{"compound": "monoclinic In₅AlP₄Sb₂", "space_group": "Pm", "method": "r²SCAN", "unit cell dimension a [angstrom]": 7.417, "unit-cell edge length b [angstrom]": 4.285, "lattice constant c [angstrom]": 10.48, "mass per unit volume [g cm⁻³]": 4.827, "mean NN distance [angstrom]": 2.543, "∠(a, c) of the conventional cell [°]": 90.03}
{"compound": "C11b Ti₂Pd", "system": "vanadium substitutional on Ti, x_V = 10%", "method": "r²SCAN", "unit cell dimension a [angstrom]": 3.090, "lattice constant c [angstrom]": 9.882, "mean dopant-site bond length (CN = 14) [angstrom]": 2.906, "per-atom volume change ΔV/V0 [%]": -1.273}
{"compound": "tetragonal Sr-Ni-Ga compound SrNiGa₃", "space_group": "I4mm", "method": "r²SCAN", "unit cell dimension a [angstrom]": 4.292, "lattice constant c [angstrom]": 10.37}
{"compound": "MoN", "space_group": "P3m1", "system": "Ga substituting for Mo, 1 in 18", "method": "r²SCAN", "unit cell dimension a [angstrom]": 2.862, "lattice constant c [angstrom]": 2.842, "mean dopant-site bond length (CN = 6) [angstrom]": 2.214, "per-atom volume change ΔV/V0 [%]": 0.043}
{"compound": "SnSSe", "system": "2D sheet", "method": "HSE", "unit cell dimension a [angstrom]": 3.744, "unit-cell edge length b [angstrom]": 6.471, "thickness d from the bottommost to the topmost atom [angstrom]": 3.191}
{"compound": "TaWV2S8", "space_group": "Pmm2", "system": "Fe substituting for V (site 1 of 2), 1 in 4", "method": "rVV10", "unit cell dimension a [angstrom]": 3.242, "unit-cell edge length b [angstrom]": 12.17, "lattice constant c [angstrom]": 5.597, "mean dopant-site bond length (CN = 6) [angstrom]": 2.352, "per-atom volume change ΔV/V0 [%]": -1.580}
{"compound": "anti-Ruddlesden–Popper Ca₄As₂O", "space_group": "I4/mmm", "method": "r²SCAN", "unit cell dimension a [angstrom]": 4.547, "lattice constant c [angstrom]": 15.41, "mass per unit volume [g cm⁻³]": 3.401, "mean NN distance [angstrom]": 2.572, "avg. distance from As to its 9 NNs [angstrom]": 3.155, "measured": "a = 4.537 Å"}
{"compound": "hexagonal Cr-Rh compound CrRh₃", "space_group": "P6₃/mmc", "method": "GGA-PBEsol", "unit cell dimension a [angstrom]": 5.326, "lattice constant c [angstrom]": 4.212}
{"compound": "SnGe2Te3", "space_group": "Cm", "system": "Li substituting for Ge (site 4 of 4), 1 in 12", "method": "r²SCAN", "unit cell dimension a [angstrom]": 7.813, "unit-cell edge length b [angstrom]": 4.268, "lattice constant c [angstrom]": 21.10, "mean dopant-site bond length (CN = 6) [angstrom]": 3.081, "per-atom volume change ΔV/V0 [%]": -1.701}
{"compound": "hexagonal V-Pd compound V₃Pd₄", "space_group": "P6/mmm", "method": "r²SCAN", "unit cell dimension a [angstrom]": 4.801, "lattice constant c [angstrom]": 4.935}
{"compound": "InGa₃Se₃S", "system": "2D sheet", "method": "HSE", "unit cell dimension a [angstrom]": 3.791, "unit-cell edge length b [angstrom]": 6.575, "thickness d from the bottommost to the topmost atom [angstrom]": 5.070}
{"compound": "tetragonal LaRu₂Si₂N", "space_group": "I4/mmm", "system": "Ge substitutional on Si, x_Ge = 10%", "method": "r²SCAN", "unit cell dimension a [angstrom]": 4.109, "lattice constant c [angstrom]": 11.49, "avg. dopant–NN distance [angstrom]": 1.868, "per-atom volume change ΔV/V0 [%]": 0.859}
{"compound": "monoclinic Pb₇S₅SeTe", "space_group": "Cm", "method": "r²SCAN", "unit cell dimension a [angstrom]": 7.450, "unit-cell edge length b [angstrom]": 4.301, "lattice constant c [angstrom]": 24.69}
{"compound": "Zr4Nb2C3N3", "space_group": "C2/m", "method": "r²SCAN", "unit cell dimension a [angstrom]": 5.638, "unit-cell edge length b [angstrom]": 9.693, "lattice constant c [angstrom]": 5.623}
{"compound": "Ta-Co-Sn compound Ta₂Co₃Sn", "system": "thin film exposing the (101̄0) face, slab thickness of about 13 Å, surface indexed in the ordered cell", "method": "GGA-PBEsol", "unit cell dimension a [angstrom]": 4.967, "unit-cell edge length b [angstrom]": 7.760, "mean NN distance [angstrom]": 2.438, "thickness d from the bottommost to the topmost atom [angstrom]": 11.67}
{"compound": "Ta5As2P3", "space_group": "P-6m2", "system": "Ge substituting for As, 1 in 6", "method": "r²SCAN", "unit cell dimension a [angstrom]": 3.347, "lattice constant c [angstrom]": 16.91, "mean dopant-site bond length (CN = 6) [angstrom]": 2.622, "per-atom volume change ΔV/V0 [%]": 0.093}